Formula	Space group	System	Method	Remark	Result	measured
Be2SnGeP4	#82	biaxial ε∥ = -1.5%, (001) plane	DFT-PBEsol	-	lowest optical-branch frequency at the BZ center (negative for an imaginary mode) 109.9 cm^-1	-
HfSnS4 (hafnium tin sulfide)	#164	superlattice with 2/2 periodicity	HSE06+D3(BJ)	-	calculated band gap 1.97 eV	-
IrAsTe	#31	(100) biaxial strain, ε∥ = +2%, ε⊥ = 0	DFT (LDA)	-	calculated band gap 0.00 eV	-
intermetallic BaMg2AuAg	#42	-	DFT-HSE06	-	calculated band gap 0.00 eV	-
delafossite CuAlO2	R-3m	-	DFT-r2SCAN	-	lattice constant a 2.843 Å; length of lattice vector c 16.97 Å; density 5.137 g/cm^3; nearest-neighbor distance averaged over all atoms 1.875 Å; shortest O–neighbor distance in the first coordination shell 1.866 Å; maximum first-shell bond length around oxygen 1.903 Å	a = 2.864, c = 16.95 Å (rhombohedral), density = 5.104 g/cm³ (rhombohedral, X-ray)
HfZrN (hafnium zirconium nitride)	#156	-	DFT-PBEsol	-	room-temperature resistivity 55.5 micro-ohm cm	-
Au2Cu2SnSb (gold copper tin antimonide)	#160	-	DFT-HSE06	-	formation energy from the elements 0.04 eV/atom	-
Cs2GeCl4Br2	#139	-	DFT (LDA)	-	C33 24.22 GPa; C44 12.82 GPa; Hill-averaged Poisson ratio 0.282; vL (polycrystal) 2.759 km s⁻¹; polycrystalline shear wave velocity 1.520 km s⁻¹; θD from the mean sound velocity 165.6 K	-
Ta3AlC2 (tantalum aluminum carbide)	#194	ε = +1.5% along [0001], all other strain components zero	DFT (LDA)	-	density of states N(E) averaged over approximately EF ± 0.4 eV 0.195 states/eV per atom	-
ZnGePAs	#160	-	DFT (LDA)	-	density of states N(E) averaged over approximately EF ± 0.2 eV 0.078 states/eV per atom	-
Ca2HgSSe2	Cmc21	-	DFT-PBEsol	-	static k value 12.1	-
intermetallic CaCu2Zn2	#139	-	DFT-PBEsol	-	lowest optical-branch frequency at the BZ center (negative for an imaginary mode) 103.2 cm^-1	-
intermetallic LaPdAl	#187	-	DFT-HSE06	-	lowest optical-branch frequency at the BZ center (negative for an imaginary mode) 95.33 cm^-1	-
fct CoPt	-	ε_[110] = -1.2%, uniaxial	DFT-HSE06	-	magnetic moment 1.27 μB/atom	unstrained CoPt (P4/mmm): net moment = 1.2 μB/atom
PbB2HfS6	R-3	-	DFT-HSE06	-	lowest optical-branch frequency at the BZ center (negative for an imaginary mode) 37.88 cm^-1	-
intermetallic NbAu5	#10	-	PBEsol+DMFT	-	long-time d-shell moment in the paramagnet (maximum over sites) 0.650 Bohr magnetons; maximum equal-time d-shell moment 1.901 Bohr magnetons; mass enhancement m*/m 1.333	-
Li2PbGeTe4	#121	-	rev-vdW-DF2	without LO-TO splitting	highest-frequency Γ mode without LO–TO splitting 335 cm^-1	-
NiSi2P3	#44	ε_[100] = +1%, uniaxial	MACE-MPA-0 (machine-learned potential)	-	E(ε) − E(0) 0.405 meV per atom; stress along the uniaxial loading direction (positive for tension) 0.771 GPa	-
Mg8Se5S3	I4/mmm	-	DFT-PBEsol	-	highest zone-center phonon frequency of the computed cell 354.4 cm^-1; excess enthalpy over a mechanical mixture of Fm-3m MgS and Fm-3m MgSe 17.88 meV per atom	-
VCr2SiC4	#156	-	DFT-PBEsol	-	lowest optical-branch frequency at the BZ center (negative for an imaginary mode) 115.3 cm^-1	-
Cd2Pb2PSb3	C2	-	DFT-r2SCAN	-	density 6.327 g/cm^3; nearest-neighbor distance averaged over all atoms 2.690 Å; lattice constant a 14.39 Å; unit-cell edge length b 6.514 Å; length of lattice vector c 6.443 Å; interaxial angle β in the conventional cell 115.8 deg	-
Pb3Sn2HgTe6	C2/m	-	DFT-r2SCAN	-	density of states N(E) averaged over approximately EF ± 0.4 eV 0.246 states/eV per atom	-
platinum diselenide	#227	-	HSE12	-	calculated band gap 1.50 eV	PtSe2 (1T, P-3m1): band gap = 0.62 eV (film, bilayer, scanning tunneling spectroscopy)
TaNbAs2 (tantalum niobium arsenide)	#7	-	r2SCAN+rVV10	doubtful: it includes the strain energy of another functional's geometry	excess enthalpy over a mechanical mixture of I41md TaAs and I41md NbAs -0.992 meV per atom	-
SrOBr	C2/m	-	HSE06+D3	-	density 4.029 g/cm^3; nearest-neighbor distance averaged over all atoms 2.339 Å; lattice constant a 6.695 Å; unit-cell edge length b 4.781 Å; length of lattice vector c 9.499 Å; interaxial angle β in the conventional cell 95.59 deg	-
intermetallic SrLa2Cu	#99	-	PBEsol+D3(BJ)	-	volume per atom 28.4 A^3/atom	-
GaB2NAs2	#156	external pressure of 1.5 GPa	DFT-PBEsol	doubtful: the gap is so narrow that the bands may be crossed or inverted	calculated smallest direct gap 0.049 eV	-
intermetallic ZrPdIn	#63	-	DFT-PBEsol	-	vL (polycrystal) 4.488 km s⁻¹; polycrystalline shear wave velocity 2.171 km s⁻¹; θD from the mean sound velocity 272.8 K	-
CsSrH2F	#123	using the CsCaH2F cell parameters	DFT-r2SCAN	-	nearest-neighbor distance averaged over all atoms 2.465 Å; average of the 6 shortest interatomic distances from the Sr site 2.282 Å	-
HfTi4S10 (hafnium titanium sulfide)	#12	(001) biaxial strain, ε∥ = +1.6%, ε⊥ = 0	PBEsol0	-	calculated smallest direct gap 1.682 eV	-
MgHgZnTe3 (magnesium mercury zinc telluride)	#8	-	DFT-PBEsol	-	volume per atom 31.8 A^3/atom	-
intermetallic TiZnAl	#187	-	SevenNet-l3i5 (machine-learned potential)	without LO-TO splitting	highest-frequency Γ mode without LO–TO splitting 345 cm^-1	-